Calculated properties

Formula; Symmetry; Case; Method; Result; measured
Sc2CrN3; P-3m1; compare: elements; RPBE; "V0 (RPBE) 10.69 Å3/atom; RPBE formation energy -1.275 eV per atom; maximum local magnetic moment (RPBE) 2.19 Bohr magnetons"; -
NbPt3Si; P4/nmm; compare: mixture; RPBE; "V0 (RPBE) 16.26 Å3/atom; RPBE formation energy -0.704 eV per atom"; -
Tl₂RaGeTe₄; P4̄2₁c; compare: mixture; RPBE; "V0 (RPBE) 40.60 Å3/atom; RPBE formation energy -0.600 eV per atom"; -
Pa₂GeS; R3̄m; compare: elements; RPBE; "V0 (RPBE) 23.29 Å3/atom; RPBE formation energy -1.015 eV per atom"; -
LaYCo₂Ni₆B₂; P6/mmm; compare: mixture; RPBE; "V0 (RPBE) 13.21 Å3/atom; RPBE formation energy -0.359 eV per atom; maximum local magnetic moment (RPBE) 1.47 Bohr magnetons"; -
SiO₂; I4̄2d; compare: structure; RPBE; "V0 (RPBE) 19.71 Å3/atom; RPBE formation energy -2.369 eV per atom"; "SiO2 (P3121): volume = 12.58 Å³/atom (diffraction); SiO2 (α-quartz, P3121): formation enthalpy = -911 kJ/mol (298 K)"
BeAl2O4; Fd-3m; compare: structure; RPBE; "V0 (RPBE) 8.56 Å3/atom; RPBE formation energy -2.687 eV per atom"; "BeAl2O4 (Pnma): volume = 8.12 Å³/atom (298 K, diffraction); BeAl2O4 (chrysoberyl, Pnma): formation enthalpy = -2300.8 kJ/mol (298.15 K)"
Sc₂Fe₃Si₃; P4/nmm; compare: mixture; RPBE; "V0 (RPBE) 14.89 Å3/atom; RPBE formation energy -0.590 eV per atom; maximum local magnetic moment (RPBE) 0.69 Bohr magnetons"; -